First-principles data

CsCdTlCl6 (P312) by r2SCAN meta-GGA → volume 35 Å³/atom
HfTiSi (I4/mmm) by DFT (PBEsol) → volume 17 Å³/atom
Cs2ThBr2Cl3I (Fmm2) by DFT (PBEsol) → formation energy -2.0 eV/atom
TiRuCN (Pmm2) by HSE06 hybrid DFT → computed band gap 0.0 eV
Mg5OTe4 (I-4m2) by MACE-MPA-0 (machine-learned potential) (remark: without LO-TO splitting) → highest zone-center phonon frequency 354 cm-1
ZrHf2W (P4/mmm) by HSE06 hybrid DFT (remark: doubtful: it includes the strain energy of another functional's geometry) → formation energy 0.2 eV/atom
FeAu2Cu (P4/mmm) by TM → density of states within about 0.2 eV of the Fermi level 0.611 states/eV per atom, mean Fermi velocity 5.129 10⁵ m/s, spin polarisation near the Fermi level -51.63 %, largest spin moment on one atom 2.935 μB
scheelite ZrGeO4, +3% biaxial strain in the (001) plane by rigid-ion Morse (force field) → volume 11 Å³/atom; vs experiment: unstrained ZrGeO4 (I41/a): volume = 10.41 Å³/atom (diffraction)
ZrWS4 (P-6m2) by HSE06+D3(BJ) → bulk modulus 63 GPa
GeSiC2 (P-4m2) by MACE-MPA-0 (machine-learned potential) → volume 11 Å³/atom
MgLaSn2 (P4/mmm) by r2SCAN meta-GGA → lowest optical phonon at the zone centre (negative if imaginary) 61.42 cm⁻¹
ordered Mg0.8Zn0.2Se0.4Te0.6 (R3m) by HSE03 → computed band gap 1.7 eV
PtAg3 (Pm-3m), +3% uniaxial strain along [111] by r²SCAN+SOC (remark: doubtful) → mean Fermi velocity 9.143 10⁵ m/s
KLi2F3 (I4/mmm) by DFT-LDA → hole mass (harmonic mean over directions) 1.924 m_e
Ta2Cr3Mn (R-3m) by r2SCAN meta-GGA → lowest optical phonon at the zone centre (negative if imaginary) 143.3 cm⁻¹
Al3Si (Pm-3m) by HSE12 → computed band gap 0.0 eV